Computed values

When Ca6SO2Cl6 (space group P-31m) is calculated with r2SCAN+D3(BJ), the lattice parameter a is 6.600 angstrom, the unit-cell parameter c is 8.913 angstrom, the crystallographic density D_x is 2.555 g/cm3 and the mean distance to the closest neighbouring atom is 2.594 angstrom. We ran PBEsol on tetragonal Mn3Co4Si (space group I4/mmm) and found that its lattice parameter a is 3.951 angstrom, its unit-cell parameter c is 11.20 angstrom, its crystallographic density D_x is 8.145 g/cm3 and its mean distance to the closest neighbouring atom is 2.414 angstrom. When Pt2B (space group Pnnm) (at 4 GPa) is calculated with r2SCAN (remark: doubtful), the lattice parameter a is 4.235 angstrom. When monoclinic In8AlGaP6Sb4 (space group C2) is calculated with r2SCAN, the lattice parameter a is 6.076 angstrom, the lattice parameter b is 30.43 angstrom, the unit-cell parameter c is 6.075 angstrom, the crystallographic density D_x is 4.992 g/cm3, the mean distance to the closest neighbouring atom is 2.601 angstrom and the lattice angle β of the conventional cell is 90.32 degrees. When WCo3Ni4 (space group I4/mmm) is calculated with PBEsol, the lattice parameter a is 3.486 angstrom, the unit-cell parameter c is 14.38 angstrom, the crystallographic density D_x is 11.31 g/cm3 and the mean distance to the closest neighbouring atom is 2.449 angstrom. We ran r2SCAN on Ga2AlB2P5 (space group R3m) (+2% uniaxial strain along [0001]) and found that its lattice parameter a is 3.591 angstrom, its unit-cell parameter c is 45.66 angstrom, its crystallographic density D_x is 3.351 g/cm3, its mean distance to the closest neighbouring atom is 2.149 angstrom, its shortest Ga–neighbor distance in the first coordination shell is 2.278 angstrom and its longest Ga–neighbour distance in the first coordination sphere is 2.367 angstrom. When orthorhombic NiPtCuAl3 (space group Pmm2) (at 5 GPa) is calculated with r2SCAN, the lattice parameter a is 4.141 angstrom, the lattice parameter b is 4.140 angstrom, the unit-cell parameter c is 5.377 angstrom, the crystallographic density D_x is 7.175 g/cm3, the mean distance to the closest neighbouring atom is 2.431 angstrom and the shortest Al–neighbor distance in the first coordination shell is 2.443 angstrom. We ran HSE06 on rhombohedral Mg4Ge3Se5Te2 (space group R3m) ((0001)-plane biaxial strain: -2%) and found that its lattice parameter a is 3.927 angstrom, its unit-cell parameter c is 69.46 angstrom, its crystallographic density D_x is 5.184 g/cm3, its mean distance to the closest neighbouring atom is 2.780 angstrom, its shortest Se–neighbor distance in the first coordination shell is 2.742 angstrom and its longest Se–neighbour distance in the first coordination sphere is 2.816 angstrom. When NiAs-type NbS (space group P63/mmc) (at 2.5 GPa) is calculated with r2SCAN, the lattice parameter a is 3.280 angstrom, the unit-cell parameter c is 6.614 angstrom, the crystallographic density D_x is 6.736 g/cm3, the mean distance to the closest neighbouring atom is 2.514 angstrom, the shortest Nb–neighbor distance in the first coordination shell is 2.514 angstrom and the longest Nb–neighbour distance in the first coordination sphere is 2.514 angstrom. In the lab, NbS (NiAs type, P63/mmc) at ambient pressure shows a = 3.32, c = 6.46 Å (298 K). When monoclinic Y6ScInN8 (space group P2/m) (+0.8% [100] uniaxial strain) is calculated with r2SCAN, the lattice parameter a is 5.975 angstrom, the lattice parameter b is 3.409 angstrom, the unit-cell parameter c is 11.22 angstrom, the crystallographic density D_x is 5.938 g/cm3, the mean distance to the closest neighbouring atom is 2.393 angstrom and the shortest Sc–neighbor distance in the first coordination shell is 2.332 angstrom. When monoclinic C5H8F4N2O (space group C2/c) ((001)-plane biaxial strain: +1.5%) is calculated with r2SCAN+D3(BJ), the lattice parameter a is 10.28 angstrom, the lattice parameter b is 10.68 angstrom, the unit-cell parameter c is 6.700 angstrom, the crystallographic density D_x is 1.771 g/cm3, the mean distance to the closest neighbouring atom is 1.228 angstrom and the shortest N–neighbor distance in the first coordination shell is 1.409 angstrom. Measurements on C5H8F4N2O (C2/c) find a = 10.33, b = 10.607, c = 6.864 Å (93 K, on the paper's own axes). When tetragonal LaLuAl2O6 (space group P4/mmm) (at 12 GPa) is calculated with HSE06, the lattice parameter a is 3.659 angstrom, the unit-cell parameter c is 7.308 angstrom, the crystallographic density D_x is 7.874 g/cm3, the mean distance to the closest neighbouring atom is 1.968 angstrom, the shortest Lu–neighbor distance in the first coordination shell is 2.543 angstrom and the longest Lu–neighbour distance in the first coordination sphere is 2.587 angstrom. When B2 CuZr is calculated with r2SCAN, the lattice parameter a is 3.255 angstrom, the crystallographic density D_x is 7.453 g/cm3 and the mean distance to the closest neighbouring atom is 2.819 angstrom. As measured, it has a = 3.256 Å (reference value quoted for comparison with XRD). As measured, CuZr (amorphous, metallic glass) has a density of 7.33 g/cm³. When orthorhombic TiNbAl6 (space group Cmme) (at 8 GPa) is calculated with r2SCAN, the lattice parameter a is 5.310 angstrom, the lattice parameter b is 8.406 angstrom, the unit-cell parameter c is 10.62 angstrom, the crystallographic density D_x is 4.241 g/cm3 and the mean distance to the closest neighbouring atom is 2.643 angstrom. We ran r2SCAN on orthorhombic NbCu3Al (space group Cmcm) and found that its lattice parameter a is 4.160 angstrom, its lattice parameter b is 15.54 angstrom, its unit-cell parameter c is 4.158 angstrom, its crystallographic density D_x is 7.672 g/cm3, its mean distance to the closest neighbouring atom is 2.560 angstrom and its shortest Nb–neighbor distance in the first coordination shell is 2.626 angstrom. We ran r2SCAN on CaBe2Ge2-type YIr2Si2 and found that its lattice parameter a is 4.111 angstrom, its unit-cell parameter c is 9.830 angstrom, its crystallographic density D_x is 10.58 g/cm3, its mean distance to the closest neighbouring atom is 2.539 angstrom, its shortest Si–neighbor distance in the first coordination shell is 2.364 angstrom and its longest Si–neighbour distance in the first coordination sphere is 2.423 angstrom. Measurements on it find a = 4.094, c = 9.686 Å (powder XRD). We ran PBEsol on tetragonal NpPd2Si2 (space group I4/mmm) (remark: not the ground state) and found that its lattice parameter a is 4.014 angstrom, its unit-cell parameter c is 10.25 angstrom, its crystallographic density D_x is 10.18 g/cm3, its mean distance to the closest neighbouring atom is 2.516 angstrom, its shortest Si–neighbor distance in the first coordination shell is 2.305 angstrom and its longest Si–neighbour distance in the first coordination sphere is 2.452 angstrom. We ran r2SCAN on orthorhombic Zr8Zn4InGa3 (space group Immm) ((010)-plane biaxial strain: -4.5%) and found that its lattice parameter a is 5.825 angstrom, its lattice parameter b is 8.390 angstrom, its unit-cell parameter c is 11.93 angstrom, its crystallographic density D_x is 7.490 g/cm3, its mean distance to the closest neighbouring atom is 2.890 angstrom and its shortest Zr–neighbor distance in the first coordination shell is 2.892 angstrom. We ran r2SCAN on tetragonal TiPd2NiGe2 (space group P-4m2) and found that its lattice parameter a is 3.750 angstrom, its unit-cell parameter c is 6.438 angstrom, its crystallographic density D_x is 8.520 g/cm3 and its mean distance to the closest neighbouring atom is 2.567 angstrom. We ran HSE06+D3 on triclinic C8H9NO (space group P-1) and found that its lattice parameter a is 6.613 angstrom, its lattice parameter b is 6.791 angstrom, its unit-cell parameter c is 7.882 angstrom, its crystallographic density D_x is 1.302 g/cm3 and its mean distance to the closest neighbouring atom is 1.121 angstrom. When it is measured, a = 6.551, b = 6.919, c = 8.027 Å (single crystal, 153 K, single-crystal X-ray diffraction, on the paper's own axes). When BaPb4Se5 (space group Immm) is calculated with HSE06, the lattice parameter a is 4.420 angstrom, the lattice parameter b is 6.267 angstrom, the unit-cell parameter c is 22.19 angstrom, the crystallographic density D_x is 7.353 g/cm3 and the mean distance to the closest neighbouring atom is 3.075 angstrom. When tetragonal TaV2Nb2Si10 (space group I4/mmm) (at 7.5 GPa) is calculated with r2SCAN, the lattice parameter a is 3.166 angstrom, the unit-cell parameter c is 39.78 angstrom, the crystallographic density D_x is 6.244 g/cm3, the mean distance to the closest neighbouring atom is 2.541 angstrom, the shortest V–neighbor distance in the first coordination shell is 2.516 angstrom and the longest V–neighbour distance in the first coordination sphere is 2.561 angstrom. When tetragonal Mg4RuAg3 (space group P4/mmm) is calculated with r2SCAN, the lattice parameter a is 3.227 angstrom, the unit-cell parameter c is 13.17 angstrom, the crystallographic density D_x is 6.318 g/cm3 and the mean distance to the closest neighbouring atom is 2.791 angstrom. When cubic TiCoNiAl (space group F-43m) is calculated with PBEsol, the lattice parameter a is 5.798 angstrom, the crystallographic density D_x is 6.560 g/cm3 and the mean distance to the closest neighbouring atom is 2.510 angstrom. When trigonal NaCrSe2 (space group P-3m1) (at 3 GPa) is calculated with PBEsol, the lattice parameter a is 3.653 angstrom, the unit-cell parameter c is 6.669 angstrom, the crystallographic density D_x is 5.018 g/cm3, the mean distance to the closest neighbouring atom is 2.602 angstrom, the shortest Na–neighbor distance in the first coordination shell is 2.897 angstrom and the longest Na–neighbour distance in the first coordination sphere is 2.897 angstrom. We ran PBEsol on tetragonal Mn5Fe2Ni7 (space group P4/mmm) and found that its lattice parameter a is 2.923 angstrom, its unit-cell parameter c is 18.98 angstrom, its crystallographic density D_x is 8.159 g/cm3, its mean distance to the closest neighbouring atom is 2.467 angstrom, its shortest Fe–neighbor distance in the first coordination shell is 2.411 angstrom and its longest Fe–neighbour distance in the first coordination sphere is 2.923 angstrom. When geikielite (MgTiO3) (-1.5% [0001] uniaxial strain) is calculated with HSE06, the lattice parameter a is 5.057 angstrom, the unit-cell parameter c is 13.66 angstrom, the crystallographic density D_x is 3.957 g/cm3, the mean distance to the closest neighbouring atom is 1.897 angstrom, the shortest Ti–neighbor distance in the first coordination shell is 1.861 angstrom and the longest Ti–neighbour distance in the first coordination sphere is 2.081 angstrom. When unstrained MgTiO3 (geikielite, R-3) is measured, a = 5.054, c = 13.905 Å (powder, 298 K, after cooling from 890 C, X-ray diffraction). When unstrained MgTiO3 (rhombohedral, R-3) is measured, the density is 3.84 g/cm³. When orthorhombic SrCaPb (space group Pnma) is calculated with r2SCAN, the lattice parameter a is 8.517 angstrom, the lattice parameter b is 5.216 angstrom, the unit-cell parameter c is 9.669 angstrom, the crystallographic density D_x is 5.179 g/cm3, the mean distance to the closest neighbouring atom is 3.309 angstrom and the shortest Sr–neighbor distance in the first coordination shell is 3.489 angstrom. Measurements on SrCaPb (Pnma) find a = 8.509, b = 5.189, c = 9.74 Å (diffraction, on the paper's own axes). When tetragonal BaSr3Zr4O12 (space group P-42m) ((001)-plane biaxial strain: +1%) is calculated with r2SCAN, the lattice parameter a is 5.877 angstrom, the unit-cell parameter c is 8.342 angstrom, the crystallographic density D_x is 5.515 g/cm3, the mean distance to the closest neighbouring atom is 2.214 angstrom, the shortest Zr–neighbor distance in the first coordination shell is 2.070 angstrom and the longest Zr–neighbour distance in the first coordination sphere is 2.117 angstrom. We ran r2SCAN on cubic Ta3Sn (space group Pm-3n) and found that its lattice parameter a is 5.293 angstrom, its crystallographic density D_x is 14.81 g/cm3 and its mean distance to the closest neighbouring atom is 2.725 angstrom. When Ta3Sn (Pm-3n) is measured, a = 5.276 Å (A15). When tetragonal ScPb2TaO6 (space group I4/m) is calculated with PBEsol, the lattice parameter a is 5.680 angstrom, the unit-cell parameter c is 8.172 angstrom, the crystallographic density D_x is 9.277 g/cm3 and the mean distance to the closest neighbouring atom is 2.127 angstrom. When tetragonal CsAuBr3 perovskite (space group I4/mmm) ((001)-plane biaxial strain: -1.6%) is calculated with r2SCAN, the lattice parameter a is 7.671 angstrom, the unit-cell parameter c is 11.53 angstrom, the crystallographic density D_x is 5.575 g/cm3, the mean distance to the closest neighbouring atom is 2.753 angstrom, the shortest Au–neighbor distance in the first coordination shell is 2.457 angstrom and the longest Au–neighbour distance in the first coordination sphere is 2.487 angstrom. Measurements on unstrained CsAuBr3 (tetragonal distorted perovskite, I4/mmm) find a = 7.759, c = 11.308 Å (powder X-ray diffraction).